DFT results

When BaPbTi2O6 [Pmm2] is calculated with r²SCAN (remark: doubtful), the reciprocal of the direction-averaged inverse hole effective mass is 0.904 mₑ. We ran r²SCAN on NaMnVF6 [P42nm] (+1% equibiaxial strain in (001)) and found that its highest spin moment of any atom is 4.605 μB, its strain energy per atom is 0.671 meV per atom and its average in-plane stress (tensile positive) is 1.201 GPa. When Sn2Ge3Te5 [C2/m] is calculated with PET-OMat-S (machine-learned potential), the heat of formation is -0.16 eV atom⁻¹. When ReMoO6 [P4/mbm] is calculated with PET-OMat-S (machine-learned potential), the VRH shear modulus G is 115.3 GPa, the VRH-averaged elastic modulus E is 279.2 GPa, the c11 is 272.9 GPa, the c12 is 137.2 GPa, the c13 is 24.74 GPa and the c33 is 545.0 GPa. When ScNbSn4 [F222] (+1% equibiaxial strain in (010)) is calculated with revPBE, the density of states N(E) averaged over approximately EF ± 0.2 eV is 0.487 states/eV per atom, the strain energy per atom is 3.274 meV per atom and the average in-plane stress (tensile positive) is 2.075 GPa. When Zn6S5Te [P3m1] is calculated with Stillinger-Weber (force field) (remark: without LO-TO splitting), the highest Γ-point phonon frequency is 455 cm^-1. When GaSb3As4 [R3m] is calculated with LDA, the volume is 28.7 Å3/atom. When TiNiSn (F-43m) is measured, the highest zone-centre phonon is 255 cm⁻¹ (Raman spectroscopy). When half-Heusler TiNiSn [F-43m] is calculated with LDA (remark: without LO-TO splitting), the highest Γ-point phonon frequency is 264 cm^-1. We ran LDA on hcp Zr and found that its softest optical mode frequency at q = 0 (negative if unstable) is 51.98 cm^-1. When MgSnGe2N4 [Cm] is calculated with PBE (remark: doubtful: it includes the strain energy of another functional's geometry), the heat of formation is -0.08 eV atom⁻¹. We ran LDA on Pb3HgSe4 [R3m] and found that its volume is 33.4 Å3/atom. We ran r²SCAN+rVV10 on Sc2AlB3N6 [P3m1] (on the lattice of Ga2AlB3N6) and found that its density of states N(E) averaged over approximately EF ± 0.4 eV is 0.288 states/eV per atom. We ran PET-OMat-S (machine-learned potential) on Si7C3Ge4 [R3m] and found that its K0 is 95 GPa. We ran PBEsol on Ca2SnZrO6 [Fm-3m] and found that its heat of formation is -2.72 eV atom⁻¹. When ordered Hf0.5Ti0.5Si2 [Amm2] is calculated with WC, the density of states N(E) averaged over approximately EF ± 0.2 eV is 0.239 states/eV per atom. We ran PBE on Sr3ZnFe2O6 [P4/mmm] and found that its density of states N(E) averaged over approximately EF ± 0.4 eV is 0.321 states/eV per atom, its near-EF spin polarization is -63.77 % and its highest spin moment of any atom is 3.111 μB. When Mn2Ge2Se3Te [Pm] (under uniaxial strain of -1.6% in the [100] direction) is calculated with rev-vdW-DF2, the volume is 22.0 Å3/atom. When TiWCN [R3m] is calculated with PBE, the density of states N(E) averaged over approximately EF ± 0.2 eV is 0.344 states/eV per atom and the average band velocity magnitude at EF is 6.099 10⁵ m/s. When chalcopyrite CuBS2 is calculated with PBEsol, the static k value is 9.7. We ran SevenNet-l3i5+D3(BJ) (machine-learned potential) on a 2D form of SnPtS4 (+3.6% in-plane biaxial strain) and found that its strain energy per atom is 23.13 meV per atom and its average in-plane stress (tensile positive) is 2.584 N/m. We ran PBE on defect chalcopyrite ZnGa2Se4 [I-4] (+3% equibiaxial strain in (001)) and found that its me* is 0.13 mₑ. When CoSe [Cmcm] (-1% equibiaxial strain in (001)) is calculated with PBE, the magnetic moment is 0.00 μ_B/atom. We ran PBEsol on YScGaN3 [I4mm] and found that its volume is 12.0 Å3/atom. We ran rev-vdW-DF2 on 2H-WSe2 and found that its softest optical mode frequency at q = 0 (negative if unstable) is 13.31 cm^-1.